Computed values

HfZr2N3 (space group #164), carbon dopant on a nitrogen site (site 4 of 4), sublattice concentration 1/18 by PBE => ΔE_sub 1.89 eV
wurtzite AlN (space group P63mc) by mBJ => calculated maximum gap around the Fermi energy 5.416 eV, calculated energy gap between occupied and unoccupied states 5.416 eV [experimental value: band gap 6.19 eV (7 K)]
InAl3NAs3 (space group #8), neutral indium-on-arsenic antisite defect (site 1 of 2), 32-atom simulation cell by PBE+D3(BJ) (remark: doubtful) => net spin magnetization integrated over the cell 0.165 μ_B, maximum site-projected spin moment 0.049 μ_B
diniobium carbide (Nb2C) (space group #164) by PBE => cell volume per atom 14.1 Å³/atom
C11b NbSi2 (space group I4/mmm) by r2SCAN => formation energy from the elements -0.42 eV atom⁻¹ [experimental value: NbSi2 (P6222): formation enthalpy -138 kJ/mol, or -0.477 eV/atom (298 K)]
Nb2W4Ta (space group #42) by PBE => cell volume per atom 16.9 Å³/atom
B4 magnesium selenide(11-20) slab, film 6.3 angstroms in thickness by r2SCAN => CBM depth below vacuum 2.89 eV
moganite (SiO2) (space group C2/c), (001) surface, 13.7 Å film by PBEsol => average nearest-neighbor distance ⟨d_NN⟩ 1.594 Å, film thickness (nucleus to nucleus) 12.54 Å, closest atom–atom distance 1.538 Å
Cu2Al3 (space group #2) by PBEsol => near-Fermi-level density of states (DOS, window half-width ≈ 0.4 eV) 0.321 states/eV per atom
InGa3As4 (space group Cm) by PBEsol => length of lattice vector a 7.059 Å, lattice parameter b 4.075 Å, cell length c 26.84 Å
ZrHf3Se8 (space group #115), chlorine dopant on a selenium site (site 1 of 4), with 6.25% chlorine by r2SCAN => length of lattice vector a 5.269 Å, cell length c 11.31 Å, ⟨d⟩ from the doped site to its 3 NNs 2.738 Å, relative change in volume per atom -1.440 %
AlGa3TeSeS2 (space group P1) by PBEsol => theoretical density 4.109 g/cm³, average nearest-neighbor distance ⟨d_NN⟩ 2.371 Å, length of lattice vector a 6.933 Å, lattice parameter b 6.938 Å, cell length c 10.03 Å, avg. distance from Al to its 4 NNs 2.410 Å
Li6GeMoO8 (space group #3), neutral lithium vacancy defect (site 5 of 6), 32-atom simulation cell by PBE (remark: doubtful) => net spin magnetization integrated over the cell 0.352 μ_B, maximum site-projected spin moment 0.066 μ_B
ZnSiN2 (space group R3m), (11-20) surface, 9.1 Å film by HSE06@PBE => CBM depth below vacuum 3.72 eV
CdZnW2O8 (space group P2), neutral W vacancy (4-fold site), 24-atom cell by PBEsol => mean outward relaxation of the nearest neighbours around the defect -0.192 Å, largest host-atom relaxation distance 1.209 Å
Si2CGe(11-20) slab (space group #156), film 3.5 angstroms in thickness by PBEsol => surface energy σ 0.80 J m⁻²